1T-PtS2, +1.5% biaxial strain in the (10-10) plane by r²SCAN+D3(BJ) -> volume 18.9 Å³ per atom; vs experiment: unstrained PtS2 (P-3m1): volume 18.26 Å³/atom (diffraction)
NbPtGa (F-43m) by vdW-DF3-opt1 -> electron effective mass 0.10 electron masses
LaScNi2Sn2 (P-3m1), at 2 GPa by LDA -> density of states within about 0.2 eV of the Fermi level 0.504 states/eV per atom
ZnO (F-43m), +1.5% uniaxial strain along [001] by Tersoff (force field) -> energy relative to the unstrained cell 0.983 meV/atom, uniaxial stress, positive in tension 1.901 GPa
Rb3AuI2 (I4/mmm) by LDA -> formation energy -1.17 eV per atom
WIr (P4/mmm) by r2SCAN -> elastic constant C13 233.6 GPa, elastic constant C33 628.0 GPa, elastic constant C44 244.4 GPa, Poisson's ratio (Hill average) 0.260, longitudinal speed of sound in a polycrystal 5.526 km/s, transverse speed of sound in a polycrystal 3.148 km/s
Cu3Au-type MnNi3, -2% uniaxial strain along [110] by r2SCAN -> magnetic moment 1.38 μB per atom; vs experiment: unstrained Ni0.75Mn0.25 (Pm-3m): saturation moment per atom 1.02 μB (atomically ordered)
Co3PtN (Pm-3m), +2% biaxial strain in the (001) plane by r2SCAN -> lowest optical phonon at the zone centre (negative if imaginary) 119.7 cm⁻¹
WCu2In (P4/mmm), on the lattice of WIr2In by PBEsol -> mean distance to the nearest neighbour 2.743 Å, mean distance from the Cu site to its 12 nearest neighbours 2.808 Å
Mo5RuAgAl (Pmm2) by PET-OMat-S (machine-learned potential) -> lowest optical phonon at the zone centre (negative if imaginary) 100.7 cm⁻¹
CsRbV2N4 (F-43m) by r2SCAN -> volume 17.7 Å³ per atom
SrYAl4 (F-43m) by PBEsol -> bulk modulus 67 GPa